Computed values

compound	space group	case	theory	remark	result	measured
rutile MgF2	P42/mnm	Cu substituting for Mg, 1 in 8	PBEsol	-	theoretical widest gap near the Fermi level 4.027 eV; theoretical gap between filled and empty levels 0.097 eV	undoped MgF2 (P42/mnm): band gap = 12.2 eV
orthorhombic SnHfO$_{4}$	No. 51	nitrogen on the oxygen site (next to 1 Hf and 1 Sn), 12.5% N	PBE0	-	theoretical widest gap near the Fermi level 3.499 eV; theoretical gap between filled and empty levels 3.499 eV; net spin moment of the cell 1 μB; largest spin moment on one atom 0.598 μB	-
rhombohedral zinc silicon nitride (ZnSiN$_{2}$)	No. 160	aluminum on the zinc site, under +0.8% of biaxial strain in the (0001) plane (on the ordered crystal's own axes), 1 in 7	PBE+D3(BJ)	-	theoretical widest gap near the Fermi level 0.968 eV; theoretical gap between filled and empty levels 0.000 eV	-
hexagonal Mo$_{2}$K$_{3}$O$_{7}$I	No. 194	-	PBEsol	-	theoretical widest gap near the Fermi level 2.809 eV; theoretical gap between filled and empty levels 2.809 eV	-
hexagonal Ba$_{2}$H$_{3}$NO$_{6}$	No. 189	yttrium on the barium site, 1 in 4	PBEsol	-	theoretical widest gap near the Fermi level 2.949 eV; theoretical gap between filled and empty levels 0.055 eV	-
Zn2SSe	P3m1	neutral Zn vacancy (next to 1 S and 3 Se), 36-atom cell	PBE	-	theoretical widest gap near the Fermi level 1.624 eV; theoretical gap between filled and empty levels 0.000 eV	-
trigonal SnTiS$_{4}$	No. 164	neutral tin monovacancy, 24-atom cell	B3LYP	-	theoretical widest gap near the Fermi level 1.490 eV; theoretical gap between filled and empty levels 1.490 eV	-
orthorhombic LiSiNO	No. 29	manganese on the lithium site, 1 in 8	PBE+U	doubtful	theoretical widest gap near the Fermi level 2.614 eV	-
monoclinic magnesium metagermanate (MgGeO$_{3}$)	No. 8	gallium on the germanium site (6-fold site), 25% Ga	PBEsol	doubtful	theoretical widest gap near the Fermi level 1.585 eV	undoped MgGeO3 (Pbca): optical gap = 5.68 eV (polycrystal, 295 K, diffuse reflectance)
tetragonal ordered W$_{0.75}$Mo$_{0.25}$O$_{3}$	No. 99	neutral molybdenum on the tungsten site (site 3 of 3), 32-atom cell	HSE06@PBE	-	theoretical widest gap near the Fermi level 1.792 eV; theoretical gap between filled and empty levels 1.792 eV	-
SnGe2Te3	Cm	-	HSE06@PBE	-	theoretical widest gap near the Fermi level 0.761 eV; theoretical gap between filled and empty levels 0.761 eV	-
monoclinic ordered Ge$_{0.25}$Si$_{0.75}$O$_{2}$	No. 5	neutral germanium on the silicon site (site 1 of 2), 24-atom cell	PBE0@PBE	-	theoretical widest gap near the Fermi level 7.163 eV; theoretical gap between filled and empty levels 7.163 eV	-